La4Cs4SeS3Te4 (R3m)
functional: PET-OMAD-S (machine-learned potential)
volume: 36.5 Å³ per atom

PbCaTe2 (P4/mmm)
functional: r2SCAN
volume: 33.9 Å³ per atom

Al$_2$Ta$_4$ZrHfC$_8$ (P1)
functional: PBEsol
volume: 11.0 Å³ per atom

FrCs2NbO4 (I-42m)
functional: PBEsol
volume: 25.5 Å³ per atom

TiTaNi2Si4 (Pmm2)
functional: HSE06
volume: 13.3 Å³ per atom

SnRh$_2$Mg$_4$Ge (P$\bar{6}$m2)
functional: r2SCAN
volume: 18.3 Å³ per atom

Ta5Ru (Cmmm)
functional: r2SCAN
volume: 17.2 Å³ per atom

Heusler InPd$_2$Dy
functional: GAM
volume: 21.0 Å³ per atom
experiment: volume 18.97 Å³/atom (diffraction)